We ran DFT-PBE on ordered Mg0.5Zn0.5Si0.5Ge0.5O3 in R3 and found that its average volume per atom is 9.7 Å^3/atom.
We ran DFT-PBE on C4 Mn5 Rh8 in Amm2 and found that its average volume per atom is 12.3 Å^3/atom.
We ran DFT-r2SCAN on ordered CdS0.5Te0.5 in P4/mmm and found that its average volume per atom is 24.4 Å^3/atom.
When F4 Na1 P1 in R-3m is calculated with DFT-PBE, the average volume per atom is 12.3 Å^3/atom.
We ran PET-MAD-S 1.6 (machine-learned potential) on Li2MgPb in Fm-3m and found that its average volume per atom is 19.3 Å^3/atom. Measurements on it find a volume of 19.49 Å³/atom (diffraction).
When ordered Cd0.2Zn0.8S in R3m (biaxially strained by -2.4% in the (10-10) plane) is calculated with Stillinger-Weber (force field), the average volume per atom is 20.2 Å^3/atom.
When Cd2 Hg1 S2 Se1 in P3m1 (at a pressure of 1.5 GPa) is calculated with AM05, the average volume per atom is 25.6 Å^3/atom.
We ran PBE+D3(BJ) on Pb1 S1 Se1 Zn1 in P3m1 and found that its average volume per atom is 25.2 Å^3/atom.
We ran DFT-PBEsol on CuSbS2 in Amm2 and found that its average volume per atom is 18.5 Å^3/atom. In the lab, CuSbS2 (Pnma) shows a volume of 20.69 Å³/atom (diffraction).
We ran SevenNet-0+D3(BJ) (machine-learned potential) on Gd2 O8 Si1 W1 in I-4 (at a pressure of 2 GPa) and found that its average volume per atom is 11.9 Å^3/atom.
We ran DFT-PBE on cubic TaC and found that its average volume per atom is 11.1 Å^3/atom. In the lab, TaC (Fm-3m) shows a volume of 11.04 Å³/atom (diffraction).
We ran DFT-PBE on HfVSe4 in P4/mmm and found that its average volume per atom is 21.9 Å^3/atom.
We ran DFT-r2SCAN on Ga2 N5 Sc2 Y1 in Imm2 and found that its average volume per atom is 11.4 Å^3/atom.
We ran r2SCAN+D3(BJ) on Mo1 Re1 Se4 in P-6m2 (at a pressure of 1.5 GPa) and found that its average volume per atom is 19.8 Å^3/atom.
We ran optB88-vdW on As3 Sn4 in R-3m (uniaxial strain ε = +2.4% along [1-100]) and found that its average volume per atom is 28.0 Å^3/atom. Measurements on unstrained As3 Sn4 (R-3m) find a volume of 24.76 Å³/atom (diffraction).
When Co1 Fe3 S2 Se2 in Pm (uniaxial strain ε = -1% along [100]) is calculated with DFT-PBEsol, the average volume per atom is 13.0 Å^3/atom.
When Zn2As2O7 in C2/m (+0.5% biaxial strain in the (100) plane) is calculated with PET-OMat-S+D3(BJ) (machine-learned potential), the average volume per atom is 12.2 Å^3/atom. In the lab, unstrained Zn2As2O7 (C2/c) shows a volume of 12.13 Å³/atom (240 K, diffraction).
When pyrite-type SnO2 in Pa-3 (at a pressure of 4 GPa) is calculated with MACE-MPA-0 (machine-learned potential), the average volume per atom is 11.2 Å^3/atom. In experiments on SnO2 (P42/mnm) at ambient pressure, the volume is 11.91 Å³/atom (diffraction).
We ran DFT-PBEsol on NbVP2 in Imm2 and found that its average volume per atom is 14.4 Å^3/atom.
We ran DFT-PBEsol on Co2 Ni1 in Cm (uniaxial strain ε = +3% along [001]) and found that its average volume per atom is 10.5 Å^3/atom.
When ordered Zr0.5Ti0.5C in Pmmn is calculated with DFT-PBE, the average volume per atom is 11.7 Å^3/atom.
We ran DFT-PBE on B5 C1 Ce1 in P4mm and found that its average volume per atom is 9.5 Å^3/atom.
We ran DFT-r2SCAN on Cu1 H2 Na1 S2 in Pccm (biaxially strained by -1% in the (010) plane) and found that its average volume per atom is 16.1 Å^3/atom.
When Mo1 N3 W2 in P-6m2 (biaxially strained by +2% in the (0001) plane) is calculated with DFT-PBEsol, the average volume per atom is 10.3 Å^3/atom.
When HfZr3N4 in P-3m1 is calculated with DFT-PBEsol, the average volume per atom is 11.7 Å^3/atom.
When Sc6InN7 in R-3m (at 6 GPa) is calculated with SevenNet-l3i5 (machine-learned potential), the average volume per atom is 11.4 Å^3/atom.
When Cl6 Ni1 Rb2 Zn1 in P-3m1 is calculated with DFT-PBEsol, the average volume per atom is 24.5 Å^3/atom.
We ran DFT-r2SCAN on MgZn3O4 in C2/m and found that its average volume per atom is 9.6 Å^3/atom.
When Al2 C3 Cr2 Ti3 in R-3m is calculated with DFT-PBE, the average volume per atom is 12.1 Å^3/atom.
When Ga1 Ge2 Sb1 Te5 in P3m1 is calculated with rev-vdW-DF2, the average volume per atom is 28.4 Å^3/atom.
We ran PET-MAD-S 1.6 (machine-learned potential) on Ba1 Cl1 Hf1 Si1 in R3m and found that its average volume per atom is 26.6 Å^3/atom.
We ran PET-OMat-S (machine-learned potential) on NbNiGe2Si2 in C2 and found that its average volume per atom is 14.9 Å^3/atom.